r2SCAN+U predicts that Co3 O24 P6 W1 [P1] has a net magnetization of 0.2 μB/atom.

r2SCAN+rVV10 gives C8H6Br4 [P-1] a pressure coefficient of the band gap dE_g/dP of -152 meV/GPa, a calculated ∂Eg/∂(ln V) of 1.74 eV, a calculated logarithmic volume derivative of the minimum direct bandgap of 1.70 eV and a bulk modulus of 11.5 GPa.

r2SCAN+rVV10 predicts that RbAuPaSe3 [Cmcm] has a convex hull distance ΔE_hull of 48 meV/atom, a cohesive energy of 4.55 eV atom⁻¹, a density ρ of 7.31 g/cm^3 and a formation energy with SOC of -1.276 eV atom⁻¹.

r2SCAN+rVV10 gives At1 O1 Tb1 [P4/nmm] an E_form of -2.9 eV atom⁻¹.

r2SCAN+rVV10 gives As1 Ga1 Ge1 S1 [P3m1] an E_form of -0.4 eV atom⁻¹.

r2SCAN+rVV10 gives Pr3AlN [Pm-3m] an elastic stiffness C11 of 170 GPa, an elastic stiffness C12 of 35.8 GPa and an elastic stiffness C44 of 49.7 GPa.

r2SCAN meta-GGA gives MnPd4Au3 [I4/mmm] a N(EF) of 0.37 per eV per atom.

r2SCAN meta-GGA gives Ta3W [Cmmm] an absorption cross section per particle volume (C_abs/V) for a small sphere immersed in water, 400 to 700 nm of 14 μm²/μm³ and an absorption cross section per particle volume (C_abs/V) for a small sphere immersed in water, 700 to 1350 nm of 5.8 μm²/μm³.

r2SCAN meta-GGA predicts that Fe1 Sb1 Te1 [Pmn2_1] has a magnitude of the Fe spin magnetic moment with spin-orbit coupling of 1.53 μ_B.

r2SCAN meta-GGA predicts that Au1 La2 Pt3 Sn4 [P-4m2] has a La 5d electron count per atom (filled states) of 2.1, a DOS-weighted average of E − EF over occupied La 5d states of -2.37 eV, a La 4f electron count per atom (filled states) of 0.2, a DOS-weighted average of E − EF over occupied La 4f states of -1.76 eV, a Pt 5d electron count per atom (filled states) of 9.1 and a DOS-weighted average of E − EF over occupied Pt 5d states of -3.57 eV.

r2SCAN meta-GGA predicts that Sb1 Zn2 Zr5 [I4/mcm] has a N(EF) of 0.68 per eV per atom.

r2SCAN+U gives Na3 O6 Ti2 V1 [P-1] an electron DOS mass mde of 15 m_0, a CB effective density of states at room temperature of 1.5e+21 cm^-3, a splitting between the lowest CB and the next like-spin CB of 0.00 eV, a valence-band density-of-states effective mass of 18 m_0, a Nv at room temperature of 1.9e+21 cm^-3 and a splitting between the top valence band and the next same-spin band of 0.14 eV.

r2SCAN meta-GGA predicts that NiRh2Zn [P4/mmm] has an ε1 at 633 nm of -13 and an imaginary part of the dielectric function at 633 nm of 20.

r2SCAN meta-GGA predicts that N6 Ta1 Ti5 [C2/m] has an EFG tensor eigenvalue Vzz for Ta of 0.67 ×10²¹ V/m², an asymmetry parameter η of the Ta EFG tensor of 0.48, a Ta quadrupolar coupling magnitude of 51.4 MHz and a highest Ta NQR frequency of 10.7 MHz.

r2SCAN+U predicts that MnFe(PO4)2 [Pmc21] has a net magnetization of 0.0 μB/atom.

r2SCAN meta-GGA gives Hf5Nb [P-62m] a reflectivity (450 nm) of 58 %, a reflectivity (550 nm) of 61 %, a reflectivity (633 nm) of 57 % and a reflectivity (650 nm) of 57 %.

r2SCAN shifted to the HSE06 gap gives Mg1 O6 Os1 Sr1 [P312] a calculated absorption onset relative to the band gap of 0.30 eV, an E_onset (direct absorption, α = 10/μm) of 2.91 eV, an absorption coefficient at 589 nm from direct transitions of 0.00 per μm and an ideal solar conversion efficiency of a 0.5 micron thick PV cell without phonon-assisted absorption of 8.5 %.

r2SCAN+rVV10 gives C5H9GdN2O8 [C2221] a mean local plus induced spin moment per Gd atom of 7 μ_B.

r2SCAN meta-GGA predicts that Ag1 Au6 Zn5 [Cmmm] has an average Bader volume of Ag of 15.4 Å3, an average Bader volume of Au of 19.9 Å3 and an average Bader volume of Zn of 11.4 Å3.

r2SCAN meta-GGA gives Ba4PdIn [P21/m] an In 5p electron count per atom (filled states) of 3.4 and a DOS-weighted average of E − EF over occupied In 5p states of -0.79 eV.

r2SCAN meta-GGA gives Ag1 F1 Mo1 O3 [P2_1/m] a bulk modulus K of 72 GPa.

r2SCAN meta-GGA gives Ag1 Ca1 Ga2 Mg1 [I-4m2] an ε1 at 633 nm of -3.9 and an imaginary part of the dielectric function at 633 nm of 14.

r2SCAN+rVV10 predicts that At1 Te2 Tl5 [I4/mcm] has an average Bader charge of Tl of 0.40 e, an average Bader charge of Te of -0.75 e and an average Bader charge of At of -0.50 e.

r2SCAN meta-GGA predicts that Ag1 N1 Ni1 Sr2 [P4/mmm] has a net magnetization of 0.1 μB/atom.

r2SCAN+rVV10 predicts that calcioaravaipaite (Ca2PbAlF9) has a Pb 6s electron count per atom (filled states) of 1.9, a DOS-weighted average of E − E_VBM over occupied Pb 6s states of -3.71 eV, a Pb 6p electron count per atom (filled states) of 0.6, a DOS-weighted average of E − E_VBM over occupied Pb 6p states of -2.82 eV, an Al 3p electron count per atom (filled states) of 0.5 and a DOS-weighted average of E − E_VBM over occupied Al 3p states of -3.79 eV.

r2SCAN+rVV10 gives K2TeSe2 [Cmc21] a Se 4p electron count per atom (filled states) of 4.8 and a DOS-weighted average of E − E_VBM over occupied Se 4p states of -1.96 eV.

HSE06 hybrid DFT gives B2 Na1 O5 Sc1 [P2_1/c] a calculated minimum vertical gap between the valence and conduction bands of 7.05 eV and a calculated Eg^SOC of 7.01 eV.

r2SCAN meta-GGA gives Zr3C2O [C2/m] an EFG tensor eigenvalue Vzz for O of -0.55 ×10²¹ V/m², an asymmetry parameter η of the O EFG tensor of 0.33, an O quadrupolar coupling magnitude of 0.343 MHz and a highest O NQR frequency of 0.101 MHz.

Measurements on FeGa3 (P42/mnm) find a volume of 16.07 Å³/atom (diffraction). r2SCAN meta-GGA gives iron trigallide [P4_2/mnm] a volume per atom of 16 Å^3/atom.

r2SCAN+rVV10 shifted to the HSE06 gap predicts that Al2 Mg1 Se4 [I-4] has an ordinary index no at 589 nm (E ⊥ c) of 2.36 and a nc(589 nm) of 2.37.

r2SCAN meta-GGA predicts that TbCr2Si2 [I4/mmm] has a reflectivity (450 nm) of 41 %, a reflectivity (550 nm) of 51 %, a reflectivity (633 nm) of 54 % and a reflectivity (650 nm) of 52 %.

r2SCAN+rVV10 shifted to the HSE06 gap gives Tl2CuAuCl6 [I4/mmm] an ordinary index no at 589 nm (E ⊥ c) of 0.80 and a nc(589 nm) of 2.57.